{"formula": "Cu6LaCa2", "sg": "P6/mmm, No. 191", "xc": "r2SCAN", "volumetric mass density [g/cc]": 5.56, "signed distance to the hull of all other phases (positive above) [meV/atom]": 30, "cohesive energy per atom [eV/atom]": 3.61, "DOS at E_F [per eV per atom]": 0.59}
{"formula": "CrSi2-type NbGe2", "observed": "superconducting temperature = 2 K (roughly, by heat capacity, on a single crystal)", "xc": "anisotropic Eliashberg theory in r²SCAN", "Tc within anisotropic Migdal-Eliashberg theory at the r2SCAN level [K]": 5.8}
{"formula": "KZnSb", "sg": "P63/mmc", "xc": "r2SCAN", "bulk elastic modulus [GPa]": 29}
{"formula": "monoclinic MoY2O6", "xc": "r²SCAN+U, of the electrons alone, at long wavelengths", "birefringence Δn": 0.079, "refractive index": 2.099}